Computed values

compound	symmetry	system	method	result	experiment
W2S	C2/m	-	r²SCAN	crystallographic density D_x 13.07 g/cc; avg. NN distance r_NN 2.470 angstrom; a 13.59 angstrom; cell parameter along the b axis 3.165 angstrom; c-axis lattice parameter 9.602 angstrom; angle between the a and c axes of the conventional cell 100.4 degrees	-
Ba4Al	I4/m	-	r²SCAN	crystallographic density D_x 3.637 g/cc; avg. NN distance r_NN 3.533 angstrom; a 11.08 angstrom; c-axis lattice parameter 4.287 angstrom; ⟨d⟩ from the Al site to its 8 NNs 3.533 angstrom	-
hexagonal Hf6SnBi2	No. 190	-	r²SCAN	crystallographic density D_x 13.02 g/cc; avg. NN distance r_NN 2.927 angstrom; a 7.705 angstrom; c-axis lattice parameter 7.978 angstrom	-
Ti2TaCu	I4/mmm	-	GGA-PBEsol	crystallographic density D_x 9.067 g/cc; avg. NN distance r_NN 2.745 angstrom; a 4.026 angstrom; c-axis lattice parameter 15.38 angstrom; ⟨d⟩ from the Cu site to its 8 NNs 2.718 angstrom	-
RbLiZrF6	P312	-	GGA-PBEsol	crystallographic density D_x 3.216 g/cc; avg. NN distance r_NN 2.107 angstrom; a 5.431 angstrom; c-axis lattice parameter 6.017 angstrom; ⟨d⟩ from the Zr site to its 6 NNs 2.015 angstrom	-
trigonal HfSnS2Se2	No. 164	-	rev-vdW-DF2	crystallographic density D_x 6.027 g/cc; avg. NN distance r_NN 2.636 angstrom; a 3.712 angstrom; c-axis lattice parameter 11.99 angstrom; ⟨d⟩ from the Hf site to its 6 NNs 2.669 angstrom	-
tetragonal BiOI	P4/nmm	-	rVV10	crystallographic density D_x 7.662 g/cc; avg. NN distance r_NN 2.729 angstrom; a 4.055 angstrom; c-axis lattice parameter 9.274 angstrom; ⟨d⟩ from the Bi site to its 4 NNs 2.379 angstrom	density = 7.92 g/cm³ (tetragonal, 298 K), a = 3.985, c = 9.129 Å (diffraction)
rhombohedral In2Al3N3P2	No. 160	-	r²SCAN	crystallographic density D_x 4.315 g/cc; avg. NN distance r_NN 2.068 angstrom; a 3.515 angstrom; c-axis lattice parameter 44.72 angstrom; average In-site bond length (first coordination sphere) 2.161 angstrom	-
rhombohedral Ba2SrCu3As3	No. 155	R32 site ordering, fraction of unlike pairs = 58%	r²SCAN	crystallographic density D_x 5.926 g/cc; avg. NN distance r_NN 2.750 angstrom; a 7.417 angstrom; c-axis lattice parameter 27.45 angstrom	-
monoclinic Cr3NiP4	No. 8	-	GGA-PBEsol	crystallographic density D_x 5.949 g/cc; avg. NN distance r_NN 2.270 angstrom; a 10.53 angstrom; cell parameter along the b axis 6.128 angstrom; c-axis lattice parameter 7.870 angstrom; angle between the a and c axes of the conventional cell 131.9 degrees	-
C15 NbCr2	Fd-3m	-1% uniaxial strain along [110]	r²SCAN	crystallographic density D_x 7.990 g/cc; avg. NN distance r_NN 2.565 angstrom; d_min(Cr–first shell) 2.414 angstrom; longest Cr bond length in the first coordination shell 2.444 angstrom; mean transverse normal strain 0.390 %	unstrained NbCr2 (C15, Fd-3m): density = 7.7 g/cm³ (298 K)
trigonal Ta10Si6C	No. 162	-	r²SCAN	crystallographic density D_x 12.90 g/cc; avg. NN distance r_NN 2.457 angstrom; a 7.520 angstrom; c-axis lattice parameter 5.230 angstrom; average Ta-site bond length (first coordination sphere) 2.572 angstrom	-